First-principles data

A 2D sheet of HfSeS [P3m1, #156] (layer number N = 1) was studied in GGA-PBE, where its EA equals 4.96 eV.

Within GGA-PBEsol, HfTi2N3 [P-3m1, #164] is found to have a DOS near E_F (about ±0.4 eV) of 0.361 states/eV per atom.

ZrTiGe2O8 [Immm, #71] was studied in r²SCAN, where its atomic volume equals 10.5 A^3/atom.

EuAl2Si2 [P-3m1, #164] was studied in GGA-PBE, where its net magnetic moment μ equals 1.37 μB/atom. In the lab, it shows a saturation moment per atom of 1.4 μB (single crystal, in a saturating field, 2 K, SQUID magnetisation).

Ru2Sb2TeS [P21, #4] was studied in HSE06, where its theoretical E_g equals 1.35 eV.

Within GGA-PBE, the (0001) face of D019 Ni3Sn (t_film = 10.6 Å) is found to have a mean nearest-neighbour distance of 2.553 angstrom, a distance between the top and bottom atomic planes of the slab of 8.857 angstrom and a closest atom–atom distance of 2.515 angstrom.

Within r2SCAN+rVV10, a Sn_In center in InAlAsSb [R3m, #160] (1-in-7 replacement) (remark: doubtful: it includes the strain energy of another functional's geometry) is found to have a substitutional energy of 1.24 eV.

NaLiVBiO6 [R3, #146] was studied in AM05, where its atomic volume equals 12.5 A^3/atom.

An Ag_Mg center in Mg2CdAs2 [P-4m2, #115] (doped with 8.33% silver) was studied in GGA-PBE, where its DOS near E_F (about ±0.4 eV) equals 0.193 states/eV per atom.

Within MACE-MPA-0+D3(BJ) (machine-learned potential), Ag4Zn2Si2S5O3 [P1, #1] is found to have an atomic volume of 17.5 A^3/atom.

Within GGA-PBE, the (100) face of ordered In0.75Ga0.25Te [I-42m, #121] (t_film = 12.3 Å) is found to have a VBM depth below vacuum of 4.40 eV.

Li [Im-3m] was studied in r2SCAN+D3(BJ), where its DOS near E_F (about ±0.4 eV) equals 0.444 states/eV per atom, its G_VRH equals 4.31 GPa, its E_Hill equals 11.73 GPa, its elastic stiffness coefficient c11 equals 15.01 GPa, its elastic stiffness coefficient c12 equals 13.56 GPa and its elastic stiffness coefficient c44 equals 11.11 GPa. Measurements on Li (Im-3m) find a shear modulus of 4.22 GPa, a Young's modulus of 10.7 GPa (298 K, Hill average of elastic constants measured by nanoindentation), a C11 of 13.5 GPa (cubic, single crystal, 298 K, adiabatic), a C12 of 11.3 GPa (single crystal, 298 K) and a C44 of 8.78 GPa (bcc, single crystal, 298 K).

A neutral Nb vacancy in ScNbC2 [R-3m] (28-atom cell) was studied in GGA-PBEsol, where its mean radial displacement of the defect's first coordination shell (positive outward) equals 0.107 angstrom and its maximum atomic displacement in the host lattice equals 0.117 angstrom.

Within PW91, the (100) face of YAP (yttrium orthoaluminate) (t_film = 8.0 Å) is found to have a VBM depth below vacuum of 6.26 eV.

TaNbW2S5O3 [Cm, #8] was studied in TPSS, where its DOS near E_F (about ±0.4 eV) equals 0.370 states/eV per atom.

Si6C3SnGe2 [Cm, #8] was studied in r²SCAN, where its atomic volume equals 16.5 A^3/atom.

Within GGA-PBEsol, a Cd_In center in InGa2AsSb2 [I-4m2, #119] (1-in-5 replacement) (remark: doubtful) is found to have a substitutional energy of 0.42 eV.

A neutral Zn-on-Ge antisite in ilmenite-type ZnGeO3 [R-3] (40-atom cell) was studied in GGA-PBE (remark: doubtful), where its total magnetization of the cell equals 2 Bohr magnetons.

Within rev-vdW-DF2, a (110) film of NaLiGaH2 (about 8 Å thick (on the ordered crystal's own axes), with K for the outermost Na) is found to have a work function φ of 1.78 eV.

A 2D sheet of WMoSe3Te [Pmc21, #26] (2 layers thick) was studied in PBE+D3(BJ), where its mean nearest-neighbour distance equals 2.562 angstrom, its out-of-plane distance between the outermost atoms equals 10.14 angstrom and its average interlayer spacing equals 6.566 angstrom.

Within GGA-PBEsol, SnGe5C6 [P31m, #157] is found to have a static dielectric constant ε_0 of 11.5.

The (001) face of α-cristobalite silica [P41212, #92] (t_film = 5.3 Å) was studied in HSE06, where its VBM depth below vacuum equals 8.92 eV. Experiment gives SiO2 (amorphous) an ionisation energy of 9.4 eV.

Within r2SCAN+D3(BJ), a 2D sheet of arsenic trioxide [Fdd2, #43] (2 layers thick) is found to have a theoretical min. direct gap of 4.230 eV. Experiment gives bulk As2O3 (monoclinic, P21/c) a band gap of 4.0 eV.

The (11-20) surface of In2AlSb2As [P3m1] (8.9 Å film) was studied in GGA-PBEsol, where its γ_surf equals 0.50 J/m2.